orthorhombic GeLi$_{2}$O$_{3}$ [Cmc2$_{1}$, No. 36] by vdW-DF-cx → E$_{f}$ -2.04 eV atom⁻¹
tetragonal CsO$_{2}$ by PBE → E$_{f}$ -0.87 eV atom⁻¹; vs experiment: formation enthalpy = -289.73 kJ/mol (298 K)
epsilon-FeSi by HSE06+D3 → E$_{f}$ -0.26 eV atom⁻¹; vs experiment: formation enthalpy = -78.6 kJ/mol (298 K, calorimetry by Jounel et al.)
rhombohedral Ir$_{3}$La [R$\bar{3}$m, No. 166] by r2SCAN → E$_{f}$ -0.58 eV atom⁻¹